DFT results

Calculations on B2 CoFe in Pm-3m with DFT-PBE yield a net magnetization of 2.28 Bohr magnetons per atom. As measured, it has a saturation moment per atom of 2.5 μB (ordered CsCl type, 298 K, atomically ordered, approximate value).
With optB88-vdW, we obtain for 3R-niobium diselenide in R3m, rhombohedral (-4.5% biaxial strain in the (0001) plane) a mean atomic volume of 21.4 Å³/atom. Experiment gives unstrained NbSe2 (R3m) a volume of 21.62 Å³/atom (diffraction).
With PBE+D3, we obtain for a sheet of In2 S1 Te2 a DOS near EF (about ±0.2 eV) of 0.303 states/eV per atom.
Calculations on cubic PtPdSi (platinum palladium silicide) in F4̄3m, cubic with DFT-PBE yield a bulk modulus B of 184 GPa.
With MACE-MPA-0 (machine-learned potential), we obtain for orthorhombic Na₃Li₃P₂ (sodium lithium phosphide) in Pmmm, orthorhombic a mean atomic volume of 25.4 Å³/atom.
Calculations on orthorhombic Ag₈SnSe₆ (silver tin selenide) in Pmn2₁, orthorhombic (+1.8% shear strain between [010] and [001]) with PET-OMAD-S (machine-learned potential) yield a strain-induced change in total energy of 0.248 meV per atom and a tangential stress of 0.186 GPa.
Calculations on GaAlN2 in P3m1 (-1.6% biaxial strain in the (11-20) plane) with GW (G0W0@PBE) yield a calculated lowest direct band-gap energy E_dir of 4.035 eV.
With PET-MAD-S 1.6 (machine-learned potential), we obtain for rhombohedral InGa₂AlSb₄ (indium gallium aluminum antimonide) in R3m, rhombohedral an elastic stiffness constant C44 of 22.72 GPa, a Hill-averaged Poisson ratio of 0.271, an empirically estimated Vickers hardness of 3.826 GPa, a longitudinal sound speed in the polycrystalline material of 3.929 km/s, an isotropic aggregate VS of 2.204 km/s and a ΘD (elastic) of 233.5 K.
Calculations on Lu3CuS3Te2 in P-62m (+3% biaxial strain in the (10-10) plane) with DFT-PBE yield a me* of 0.55 m₀.
Calculations on cubic CdZnSc₄O₈ (cadmium zinc scandium oxide) in F4̄3m, cubic with DFT-r2SCAN yield a me* of 0.41 m₀.
Calculations on In2Al3BN6 in P3m1 with MACE-MPA-0 (machine-learned potential) yield a mean atomic volume of 11.6 Å³/atom.
Calculations on cubic CsTlBr₃ (cesium thallium bromide) in Pm3̄m, cubic with SevenNet-0 (machine-learned potential) yield a frequency of the lowest Γ-point optical mode (negative values denote imaginary frequencies) of 23.57 cm-1.
Calculations on hexagonal Cl1 F1 Pb1 in P6₃/mmc, hexagonal (-1% uniaxial strain along [0001]) with DFT-PBEsol yield a calculated band-gap energy of 3.22 eV. Measurements on unstrained Cl1 F1 Pb1 (P4/nmm) find an optical gap of 4.59 eV (single crystal, transmission edge).
Calculations on beta-Si3N4 in P63/m (started as P63/m) with PET-OMAD-S (machine-learned potential) yield a mean atomic volume of 10.5 Å³/atom. In the lab, Si3N4 (P63/m) shows a volume of 10.39 Å³/atom (200 K, diffraction).
Calculations on orthorhombic NbAg intermetallic in Pmma, orthorhombic with rev-vdW-DF2 yield a ΔHf of 0.28 eV atom⁻¹.
With DFT-PBEsol, we obtain for orthorhombic SrFe₂ZrO₆ (strontium iron zirconium oxide) in Imm2, orthorhombic (-0.5% biaxial strain in the (001) plane) a longest center-to-vertex distance in the Fe coordination polyhedron of 2.061 Å and a (001) out-of-plane strain of 0.404 %.